Computed values

crystal & symmetry & case & method & remark & result & experimental value \\
\hline
moncheite (PtTe2) & - & - & PBE+D3(BJ) & - & elastic stiffness c13 46.35 GPa; elastic stiffness c33 79.25 GPa; elastic stiffness c44 47.51 GPa; direction-averaged Drude plasma frequency 4.985 eV; in-plane Drude plasma frequency 5.186 eV; Drude plasma energy ħω_p along the c axis 4.555 eV & plasma energy = 3.43 eV (in the basal plane, 10 K, Drude-Lorentz fit to infrared conductivity), plasma energy = 3.43 eV (in the basal plane, at 10 K, from infrared reflectivity, on a single crystal) \\
tetragonal In2GaAlP4 & P-4m2 & on the lattice of In2GaAlAs4 & GGA-PBE & - & elastic stiffness c13 20.39 GPa; elastic stiffness c33 72.53 GPa; elastic stiffness c44 41.11 GPa; Poisson's ratio (Hill) 0.150; longitudinal wave velocity of the polycrystalline aggregate 4.867 km/s; transverse sound velocity vt of the polycrystalline aggregate 3.122 km/s & - \\
tetragonal LiCu2Zn & P4/mmm & - & GGA-PBE & - & elastic stiffness c13 73.80 GPa; elastic stiffness c33 106.0 GPa; elastic stiffness c44 58.49 GPa; Poisson's ratio (Hill) 0.316; longitudinal wave velocity of the polycrystalline aggregate 4.459 km/s; transverse sound velocity vt of the polycrystalline aggregate 2.312 km/s & - \\
trigonal InGaAlP3 & P3m1 & - & GGA-PBEsol & - & elastic stiffness c13 42.14 GPa; elastic stiffness c33 156.8 GPa; elastic stiffness c44 36.94 GPa; Poisson's ratio (Hill) 0.272; Vickers hardness (empirical model) 6.353 GPa; longitudinal wave velocity of the polycrystalline aggregate 5.907 km/s & - \\
trigonal Mo4S6SeTe & P3m1 & - & GFN1-xTB (tight binding) & doubtful: it relaxed to a cell whose proportions differ from the given one's by over 8% & elastic stiffness c13 14.24 GPa; elastic stiffness c33 97.66 GPa; elastic stiffness c44 8.62 GPa; Poisson's ratio (Hill) 0.285 & - \\
trigonal Ga3PAsSb & P3m1 & on the lattice of In3PAsSb & GGA-PBE & doubtful & elastic stiffness c13 -1.88 GPa; elastic stiffness c33 52.04 GPa; elastic stiffness c44 21.97 GPa & - \\
rhombohedral MgGeN2 & R-3m & - & WC & - & elastic stiffness c13 44.22 GPa; elastic stiffness c33 412.8 GPa; elastic stiffness c44 130.9 GPa; Poisson's ratio (Hill) 0.176; longitudinal wave velocity of the polycrystalline aggregate 8.503 km/s; transverse sound velocity vt of the polycrystalline aggregate 5.329 km/s & - \\
trigonal Ga4TeSe2S & P3m1 & - & PBE+D3(BJ) & - & elastic stiffness c13 10.58 GPa; elastic stiffness c33 37.28 GPa; elastic stiffness c44 9.61 GPa; Poisson's ratio (Hill) 0.244 & - \\
tetragonal GeCuPF & P4/mmm & - & GGA-PBE & - & elastic stiffness c13 47.71 GPa; elastic stiffness c33 290.9 GPa; elastic stiffness c44 28.83 GPa; Poisson's ratio (Hill) 0.261; longitudinal wave velocity of the polycrystalline aggregate 5.140 km/s; transverse sound velocity vt of the polycrystalline aggregate 2.923 km/s & - \\
tetragonal CdHgI4 & P-4m2 & - & vdW-DF & - & elastic stiffness c13 7.74 GPa; elastic stiffness c33 11.69 GPa; elastic stiffness c44 4.60 GPa; Poisson's ratio (Hill) 0.342 & - \\
trigonal Al2AsSb & P3m1 & - & r2SCAN+D3(BJ)-ATM & - & elastic stiffness c13 33.57 GPa; elastic stiffness c33 133.7 GPa; elastic stiffness c44 33.12 GPa; Poisson's ratio (Hill) 0.259; Vickers hardness (empirical model) 5.691 GPa; longitudinal wave velocity of the polycrystalline aggregate 5.355 km/s & - \\
trigonal AgInPCl & P3m1 & - & GGA-PBE & - & elastic stiffness c13 25.48 GPa; elastic stiffness c33 70.08 GPa; elastic stiffness c44 12.40 GPa & - \\
4H-Ag & - & - & GGA-PBEsol & - & elastic stiffness c13 84.09 GPa; elastic stiffness c33 193.1 GPa; elastic stiffness c44 31.86 GPa & - \\
trigonal InAl2As2P & P3m1 & - & GGA-PBEsol & - & elastic stiffness c13 38.13 GPa; elastic stiffness c33 134.6 GPa; elastic stiffness c44 32.05 GPa; Poisson's ratio (Hill) 0.279; Vickers hardness (empirical model) 5.515 GPa; longitudinal wave velocity of the polycrystalline aggregate 5.393 km/s & - \\
cubic CdO & Fm-3m & - & GGA-PBEsol & - & elastic stiffness c13 114.6 GPa; elastic stiffness c33 206.7 GPa; elastic stiffness c44 49.44 GPa & - \\
rhombohedral RuMoN2 & R-3m & - & GGA-PBE & - & elastic stiffness c13 241.0 GPa; elastic stiffness c33 417.1 GPa; elastic stiffness c44 102.0 GPa; Poisson's ratio (Hill) 0.390; longitudinal wave velocity of the polycrystalline aggregate 6.718 km/s; transverse sound velocity vt of the polycrystalline aggregate 2.850 km/s & - \\
hexagonal NaSr2AsI2 & P-6m2 & - & GGA-PBEsol & - & elastic stiffness c13 11.07 GPa; elastic stiffness c33 52.45 GPa; elastic stiffness c44 7.18 GPa; Poisson's ratio (Hill) 0.305; longitudinal wave velocity of the polycrystalline aggregate 3.091 km/s; transverse sound velocity vt of the polycrystalline aggregate 1.638 km/s & - \\
tetragonal WNb3 & P4/mmm & - & GGA-PBEsol & - & elastic stiffness c13 165.6 GPa; elastic stiffness c33 302.8 GPa; elastic stiffness c44 26.61 GPa; Poisson's ratio (Hill) 0.412; longitudinal wave velocity of the polycrystalline aggregate 4.846 km/s; transverse sound velocity vt of the polycrystalline aggregate 1.876 km/s & - \\
trigonal Sr3O2Se & P-3m1 & - & GGA-PBEsol & - & elastic stiffness c13 43.86 GPa; elastic stiffness c33 123.4 GPa; elastic stiffness c44 51.43 GPa; Poisson's ratio (Hill) 0.249; longitudinal wave velocity of the polycrystalline aggregate 5.026 km/s; transverse sound velocity vt of the polycrystalline aggregate 2.907 km/s & - \\
tetragonal NbTaC2 & P4/mmm & - & r²SCAN & - & elastic stiffness c13 138.6 GPa; elastic stiffness c33 701.7 GPa; elastic stiffness c44 184.9 GPa; Poisson's ratio (Hill) 0.219; longitudinal wave velocity of the polycrystalline aggregate 7.528 km/s; transverse sound velocity vt of the polycrystalline aggregate 4.517 km/s & - \\
CSi9 & I-4 & - & GFN1-xTB (tight binding) & - & elastic stiffness c13 79.33 GPa; elastic stiffness c33 156.0 GPa; elastic stiffness c44 69.95 GPa; Poisson's ratio (Hill) 0.277; Vickers hardness (empirical model) 8.238 GPa; longitudinal wave velocity of the polycrystalline aggregate 8.808 km/s & - \\
rhombohedral Al2PBr & R3m & - & PBE+D3(BJ) & - & elastic stiffness c13 11.05 GPa; elastic stiffness c33 33.58 GPa; elastic stiffness c44 6.13 GPa; Poisson's ratio (Hill) 0.300 & - \\
rhombohedral AuCu5Cl6 & R3 & - & GFN1-xTB (tight binding) & - & elastic stiffness c13 48.34 GPa; elastic stiffness c33 81.39 GPa; elastic stiffness c44 8.57 GPa & - \\
tetragonal Pt2LiIn & P4/mmm & - & GGA-PBEsol & - & elastic stiffness c13 124.6 GPa; elastic stiffness c33 199.3 GPa; elastic stiffness c44 77.20 GPa; direction-averaged Drude plasma frequency 7.096 eV; in-plane Drude plasma frequency 6.695 eV; Drude plasma energy ħω_p along the c axis 7.838 eV & - \\
InGaAl2O6 & R3 & - & GGA-PBE & - & elastic stiffness c13 100.4 GPa; elastic stiffness c33 316.3 GPa; elastic stiffness c44 74.09 GPa; Poisson's ratio (Hill) 0.294; longitudinal wave velocity of the polycrystalline aggregate 7.542 km/s; transverse sound velocity vt of the polycrystalline aggregate 4.074 km/s & - \\
tetragonal Al3AsSb2 & I-4m2 & - & DFT-LDA & - & elastic stiffness c13 46.45 GPa; elastic stiffness c33 89.90 GPa; elastic stiffness c44 41.08 GPa; Poisson's ratio (Hill) 0.276; Vickers hardness (empirical model) 4.886 GPa; longitudinal wave velocity of the polycrystalline aggregate 5.012 km/s & - \\
tetragonal IrNi & P4/mmm & - & r²SCAN & - & elastic stiffness c13 243.1 GPa; elastic stiffness c33 364.0 GPa; elastic stiffness c44 201.8 GPa; Poisson's ratio (Hill) 0.296; longitudinal wave velocity of the polycrystalline aggregate 5.401 km/s; transverse sound velocity vt of the polycrystalline aggregate 2.907 km/s & - \\
trigonal BaZrS3 & P3m1 & - & optB88-vdW & - & elastic stiffness c13 45.99 GPa; elastic stiffness c33 73.84 GPa; elastic stiffness c44 36.53 GPa & - \\
tetragonal Al3PAs2 & I-4m2 & - & GGA-PBEsol & - & elastic stiffness c13 58.23 GPa; elastic stiffness c33 113.7 GPa; elastic stiffness c44 53.65 GPa; Poisson's ratio (Hill) 0.272; Vickers hardness (empirical model) 6.251 GPa; longitudinal wave velocity of the polycrystalline aggregate 6.345 km/s & - \\
hexagonal NiPd & P-6m2 & - & GGA-PBEsol & - & elastic stiffness c13 152.1 GPa; elastic stiffness c33 323.4 GPa; elastic stiffness c44 53.21 GPa; maximum spin magnetic moment on a single atom 0.807 μB; direction-averaged Drude plasma frequency 6.025 eV; in-plane Drude plasma frequency 6.007 eV & - \\
hexagonal InGaSSe & P-6m2 & - & PBE+D3(BJ) & - & elastic stiffness c13 11.74 GPa; elastic stiffness c33 34.96 GPa; elastic stiffness c44 11.16 GPa; Poisson's ratio (Hill) 0.246 & - \\
hexagonal close-packed Pd & - & - & GGA-PBE & - & elastic stiffness c13 120.8 GPa; elastic stiffness c33 250.3 GPa; elastic stiffness c44 26.01 GPa & - \\